{"formula": "rocksalt zirconium monocarbide", "sg": "#225", "xc": "PET-OMAD-S (machine-learned potential)", "volume [Å3/atom]": 12.7, "lab value": "volume = 12.98 Å³/atom (298 K, diffraction)"}
{"formula": "SrCaTi₂N₄", "sg": "#99", "xc": "PET-OMAD-S (machine-learned potential)", "formation energy [eV/atom]": -1.54}
{"formula": "GaAlP2", "sg": "I-42d", "xc": "DFT-r2SCAN", "volume [Å3/atom]": 20.4}
{"formula": "CsAcS2", "sg": "P63/mmc", "xc": "DFT-r2SCAN", "volume [Å3/atom]": 35.2}
{"formula": "Ag₂Zr₂Zn", "sg": "#139", "xc": "PET-MAD-S 1.6 (machine-learned potential)", "elastic stiffness constant C44 [GPa]": 52.58, "Hill-averaged Poisson ratio": 0.376}
{"formula": "GaSF", "sg": "#160", "case": "at p = 6 GPa", "xc": "r2SCAN+D3(BJ)", "frequency of the lowest Γ-point optical mode (negative values denote imaginary frequencies) [cm^-1]": 121.7}
{"formula": "MgGa₂", "sg": "#166", "xc": "DFT-r2SCAN", "volume [Å3/atom]": 21.3, "lab value": "MgGa2 (P63/mmc): volume = 19.01 Å³/atom (diffraction)"}
{"formula": "TiMoTe₄", "sg": "#187", "xc": "r2SCAN+rVV10", "frequency of the lowest Γ-point optical mode (negative values denote imaginary frequencies) [cm^-1]": 21.89}
{"formula": "CuAu-ordered GaAlAs₂", "sg": "#115", "xc": "GFN1-xTB (tight binding)", "volume [Å3/atom]": 22.8}
{"formula": "VMnZn", "sg": "#107", "xc": "optB88-vdW", "formation energy [eV/atom]": -0.08}
{"formula": "germanium diphosphide", "sg": "#205", "case": "at p = 16 GPa", "xc": "DFT-r2SCAN", "volume [Å3/atom]": 15.5}
{"formula": "GaAl₃B₂Sb₆", "sg": "#156", "xc": "DFT-PBEsol", "polycrystalline shear modulus in the Voigt-Reuss-Hill approximation [GPa]": 33.69, "VRH Young's modulus [GPa]": 85.50, "elastic stiffness constant C11 [GPa]": 105.5, "elastic stiffness constant C12 [GPa]": 37.58, "elastic stiffness constant C13 [GPa]": 33.30, "elastic stiffness constant C33 [GPa]": 138.0}
{"formula": "PdCuO₂", "sg": "#166", "xc": "DFT (LDA)", "remark": "without LO-TO splitting", "highest optical phonon frequency at Γ [cm^-1]": 639}
{"formula": "Sn₄Ge₇Si", "sg": "#156", "case": "biaxially strained by -3% in the (0001) plane", "xc": "GFN1-xTB (tight binding)", "strain energy [meV per atom]": 15.13, "average in-plane normal stress (+ tensile, − compressive) [GPa]": -2.679}
{"formula": "MgLaNO", "sg": "#123", "xc": "DFT-PBEsol", "elastic stiffness constant C44 [GPa]": 83.38, "Hill-averaged Poisson ratio": 0.263, "aggregate compressional wave velocity V_P [km/s]": 6.445, "polycrystalline shear wave velocity [km/s]": 3.657, "Θ_D (elastic) [K]": 490.1}
{"formula": "Al₆P₃AsSb₂", "sg": "#156", "case": "+0.5% [0001] uniaxial strain", "xc": "DFT-r2SCAN", "frequency of the lowest Γ-point optical mode (negative values denote imaginary frequencies) [cm^-1]": 41.19, "direction-averaged lattice contribution to the thermal conductivity at 300 K [W/(m K)]": 26.16, "basal-plane (⊥ c) lattice thermal conductivity at T = 300 K [W/(m K)]": 33.70, "average κ_L at 300 K (isotopically pure) [W/(m K)]": 26.38}